Simulation summary

compound & space group & system & method & remark & result & experiment \\
\hline
PdPt & P63/mmc & lattice fixed to that of PtAu & r2SCAN meta-GGA & - & phonon-limited resistivity at 300 K 24.2 μΩ cm & - \\
BaPbTi2O6 & Pmm2 & - & MACE-MPA-0 (machine-learned potential) & - & formation energy -2.85 eV per atom & - \\
fluorine & R-3m & P = 3 GPa & BLYP+D3 & - & lowest optical phonon at the zone centre (negative if imaginary) 96.00 cm⁻¹ & - \\
Al3CuCo2 & Cmmm & - & mBEEF & - & formation energy -0.54 eV per atom & - \\
α-quartz silicon dioxide & - & - & PET-OMat-S+D3(BJ) (machine-learned potential) & - & volume 12.7 Å³ per atom & volume = 13.03 Å³/atom (diffraction) \\
Rh4ZrMg3 & P4/mmm & - & MACE-MPA-0 (machine-learned potential) & - & volume 15.8 Å³ per atom & - \\
ZnPt2LaSi2 & P-3m1 & - & r²SCAN+SOC & - & calculated band gap 0.00 eV & - \\
Al3RhIrMo3 & P3m1 & - & DFT (PBEsol) & - & lowest optical phonon at the zone centre (negative if imaginary) 106.5 cm⁻¹; resistivity from phonons at 300 K (in the basal plane) 47.57 μΩ cm; resistivity from phonons at 300 K (along c) 107.2 μΩ cm; electron-phonon coupling constant λ 0.553; electrons' mean free path at 300 K 3.133 nm & - \\
BeMgAsH & P3m1 & - & MACE-MPA-0 (machine-learned potential) & - & shear modulus (Hill average) 27.56 GPa; Young's modulus (Hill average) 72.39 GPa; elastic constant C11 138.8 GPa; elastic constant C12 74.91 GPa; elastic constant C13 28.66 GPa; elastic constant C33 81.01 GPa & - \\
Au2Ni4MnMgN2 & I4/mmm & - & HSE06 hybrid DFT & not the ground state; doubtful & volume 12.1 Å³ per atom & - \\
InCuNi2 & P4/mmm & - & r2SCAN meta-GGA & - & elastic Debye temperature 384.8 K & - \\
CuNiCa2 & Amm2 & - & DFT (PBEsol) & - & bulk modulus 44 GPa & - \\